{"compound": "rhombohedral CsRbK2ZnSb2", "space_group": "R3m, rhombohedral", "method": "PET-OMat-S (machine-learned potential)", "lowest zone-center optical phonon frequency (negative if imaginary) [cm^-1]": 18.60}
{"compound": "orthorhombic CsAuMgTe2", "space_group": "Cmme, orthorhombic", "system": "+1.5% biaxial strain parallel to (010)", "method": "HSE", "cell volume per atom [Å³ per atom]": 37.7}
{"compound": "hexagonal Zr4AsN2S", "space_group": "P-6m2, hexagonal", "method": "MACE-MPA-0 (machine-learned potential)", "formation energy from the elements [eV atom⁻¹]": -1.48}
{"compound": "trigonal Ca3Mg2Cu2As4", "space_group": "P-3m1, trigonal", "method": "PET-OMat-S+D3(BJ) (machine-learned potential)", "remark": "without LO-TO splitting", "highest-frequency Γ mode without LO–TO splitting [cm^-1]": 309}
{"compound": "SrAgSn3", "space_group": "I4mm", "method": "r²SCAN", "electronic density of states near the Fermi level (within about 0.2 eV) [states/eV per atom]": 0.264, "directionally averaged bare plasma frequency [eV]": 4.892, "basal-plane Drude plasma energy ħω_p [eV]": 5.816, "c-axis Drude plasma frequency [eV]": 2.034, "direction-averaged ρλ [10⁻¹⁶ Ω m²]": 22.32, "basal-plane ρλ [10⁻¹⁶ Ω m²]": 16.23}
{"compound": "rhombohedral Sn3SeS5", "space_group": "R3, rhombohedral", "method": "rVV10", "remark": "without LO-TO splitting", "highest-frequency Γ mode without LO–TO splitting [cm^-1]": 304}
{"compound": "rhombohedral ScGa2Al2N5", "space_group": "R3m, rhombohedral", "system": "+1% biaxial strain parallel to (0001)", "method": "HSE12", "cell volume per atom [Å³ per atom]": 11.7}
{"compound": "tetragonal KInSe2", "space_group": "I-4m2, tetragonal", "method": "PET-OMat-S+D3(BJ) (machine-learned potential)", "G_VRH [GPa]": 13.00, "E_VRH [GPa]": 34.01, "elastic modulus C11 [GPa]": 68.69, "elastic modulus C12 [GPa]": 6.03, "elastic modulus C13 [GPa]": 16.03, "elastic modulus C33 [GPa]": 52.58}
{"compound": "monoclinic Fe2Ta2TeSe5", "space_group": "Pm, monoclinic", "method": "rVV10", "remark": "not the ground state", "incompressibility [GPa]": 36}
{"compound": "monoclinic Zn2C3", "space_group": "C2/m, monoclinic", "method": "r²SCAN", "cell volume per atom [Å³ per atom]": 11.6}
{"compound": "Ba3In4O9", "space_group": "R-3", "method": "GGA-PBEsol", "theoretical E_g [eV]": 1.68}
{"compound": "Li2BaTiO4", "space_group": "I-42m", "method": "r²SCAN", "directionally averaged hole effective mass (harmonic mean) [mₑ]": 1.351}
{"compound": "monoclinic Au2Br3Cl", "space_group": "Pm, monoclinic", "method": "HSE06+D3(BJ)", "theoretical E_g [eV]": 0.00}
{"compound": "orthorhombic VMoSi2", "space_group": "Pmm2, orthorhombic", "method": "GGA-PBEsol", "incompressibility [GPa]": 195}
{"compound": "La3ScO6", "space_group": "R-3", "method": "GGA-PBEsol", "theoretical E_g [eV]": 3.98}
{"compound": "Hf2SnSTeSe4", "space_group": "P1", "method": "rev-vdW-DF2", "electronic density of states near the Fermi level (within about 0.4 eV) [states/eV per atom]": 0.348}
{"compound": "tetragonal Sn3Ge2C", "space_group": "I-4m2, tetragonal", "method": "HSE", "lowest zone-center optical phonon frequency (negative if imaginary) [cm^-1]": 52.45}
{"compound": "monoclinic Al3P2Sb", "space_group": "Cm, monoclinic", "method": "r²SCAN", "formation energy from the elements [eV atom⁻¹]": -0.52}
{"compound": "hexagonal Ta2VN3", "space_group": "P63/mmc, hexagonal", "method": "r²SCAN", "cell volume per atom [Å³ per atom]": 10.1}
{"compound": "tetragonal K3OBr", "space_group": "P4/mbm, tetragonal", "method": "WC", "cell volume per atom [Å³ per atom]": 27.8}
{"compound": "tetragonal TaPd2Al", "space_group": "P4/mmm, tetragonal", "method": "SCAN+rVV10", "electronic density of states near the Fermi level (within about 0.4 eV) [states/eV per atom]": 0.554}
{"compound": "tetragonal Mg6SnAl", "space_group": "P4/mmm, tetragonal", "system": "using the Mg6GaAl cell parameters", "method": "r²SCAN", "nearest-neighbor distance averaged over all atoms [Å]": 3.031, "mean bond length between the Sn site and its 12 nearest neighbours [Å]": 3.098}
{"compound": "trigonal Cs3F2Br", "space_group": "P-3m1, trigonal", "method": "HSE06+BSE", "refractive index at λ = 589 nm from the Bethe–Salpeter equation": 1.719}
{"compound": "t-zirconium oxide", "system": "ε_[100] = +3%, uniaxial", "method": "HSE12", "theoretical minimum direct band gap [eV]": 6.155, "lab value": "ZrO2 (tetragonal, P42/nmc): smallest direct gap = 5.87 eV (film, nanostructure, 5 nm layers in Al2O3 nanolaminate, Al2O3 absorption subtracted, optical transmission and reflection)"}
{"compound": "Hg3S2Te", "space_group": "P63mc", "method": "GGA-PBEsol", "formation energy from the elements [eV atom⁻¹]": -0.14}
{"compound": "triclinic MgGa2SeSTe2", "space_group": "P1, triclinic", "method": "BEEF-vdW", "directionally averaged hole effective mass (harmonic mean) [mₑ]": 0.334, "G_VRH [GPa]": 17.61, "E_VRH [GPa]": 44.31, "highest Γ-point phonon frequency of the simulation cell [cm^-1]": 305.8, "ν_H": 0.258, "longitudinal sound speed in the polycrystalline material [km/s]": 3.546}
{"compound": "CsNCO", "space_group": "R3m", "method": "WC", "lowest zone-center optical phonon frequency (negative if imaginary) [cm^-1]": 97.98}
{"compound": "tetragonal Ti3Mo3C4N2", "space_group": "P4mm, tetragonal", "method": "r²SCAN", "formation energy from the elements [eV atom⁻¹]": -0.73}
{"compound": "TiV4W", "space_group": "F-43m", "system": "+2% biaxial strain in the (001) plane", "method": "HSE", "cell volume per atom [Å³ per atom]": 14.3}
{"compound": "trigonal Ba3PbTa2O9", "space_group": "P-3m1, trigonal", "method": "OFR2", "directionally averaged hole effective mass (harmonic mean) [mₑ]": 0.549}
{"compound": "triclinic Po3Se2S4", "space_group": "P1, triclinic", "method": "r2SCAN+D3(BJ)", "average distance between each S atom and its closest neighbour [Å]": 2.174}
{"compound": "post-perovskite MgGeO3", "space_group": "Cmcm", "system": "+1% biaxial strain in the (010) plane", "method": "GGA-PBEsol", "theoretical E_g [eV]": 2.60, "lab value": "unstrained MgGeO3 (Pbca): optical gap = 5.68 eV (polycrystal, 295 K, diffuse reflectance)"}